[r2SCAN] AlAsO3 (space group R-3): modulus of rigidity (G) = 31 GPa, E-modulus = 74 GPa
[r2SCAN] CoGaMg (space group Cmcm): modulus of rigidity (G) = 67 GPa, E-modulus = 166 GPa
[r2SCAN] Si2Th2Y (space group P4/mbm): modulus of rigidity (G) = 52 GPa, E-modulus = 131 GPa
[r2SCAN] HfVW (space group Imma): modulus of rigidity (G) = 55 GPa, E-modulus = 150 GPa
[r²SCAN+rVV10] In5Ir (space group I4/mcm): modulus of rigidity (G) = 27.3 GPa, E-modulus = 74 GPa
[r²SCAN+U] BaO15V10 (space group Cmce): modulus of rigidity (G) = 91 GPa, E-modulus = 233 GPa
[r2SCAN] CuFe3Pd4 (space group P4/mmm): modulus of rigidity (G) = 65 GPa, E-modulus = 174 GPa
[r2SCAN] InGa7N8 (space group Cm): modulus of rigidity (G) = 102 GPa, E-modulus = 260 GPa
[r²SCAN+rVV10] GeInSe (space group R-3m): modulus of rigidity (G) = 20 GPa, E-modulus = 51 GPa
[r2SCAN] cubic CTi2: modulus of rigidity (G) = 81 GPa, E-modulus = 206 GPa
[r2SCAN] K2CdZnF6 (space group P4/mmm): modulus of rigidity (G) = 30 GPa, E-modulus = 78 GPa
[r2SCAN] MAB phase AlB2Mn2: modulus of rigidity (G) = 140 GPa, E-modulus = 314 GPa; vs observed: shear modulus = 102 GPa (with 9 to 12 vol% of impurity phases, at 300 K, by resonant ultrasound spectroscopy, on a polycrystal), Young's modulus = 243 GPa (with 9 to 12 vol% of impurity phases, at 300 K, by resonant ultrasound spectroscopy, on a polycrystal)